Calculated properties

Formula	Symmetry	System	expt.	Theory	Remark	Result
O₄SiSn	P6₃	-	-	vdW-DF	-	theoretical bandgap energy 3.53 eV
Cd₂Se₃Zn	P3m1	-	-	r2SCAN	-	elastic constant C33 99.13 GPa; elastic constant C44 15.23 GPa; ν_VRH 0.352; polycrystalline longitudinal sound velocity 3.810 km/s; S-wave velocity of the polycrystalline material 1.822 km/s; θD^el 204.3 K
WZr₈	I4/mmm	+1% biaxial strain in the (001) plane	-	HSE06	-	theoretical bandgap energy 0.00 eV
CoNiGe2Si2	R3m	+2% biaxial strain in the (0001) plane	-	r2SCAN	-	perpendicular strain ε⊥ along the (0001) normal -1.484 %
I₆MgNaSb	P312	-	-	SevenNet-l3i5+D3(BJ) (machine-learned potential)	-	cell volume per atom 37.3 Å3/atom
trirutile O₆Ta₂V	-	-1% biaxial strain in the (100) plane	unstrained O6Ta2V (P42/mnm): volume 11.05 Å³/atom (diffraction)	PBEsol	not the ground state	cell volume per atom 11.2 Å3/atom
AsITe	P2₁/m	+2.4% biaxial strain in the (100) plane, other dimensions held	-	HSE06+D3	-	theoretical Eg (direct) 1.360 eV; harmonic mean of the directional hole effective masses 1.129 m_0; E_strained − E_unstrained 6.124 meV atom⁻¹; half-trace of the in-plane stress tensor (compression negative) 1.195 GPa
Br₃Cl₄Cs₄Ge₂I	Amm2	-	-	MACE-MPA-0 (machine-learned potential)	-	cell volume per atom 38.9 Å3/atom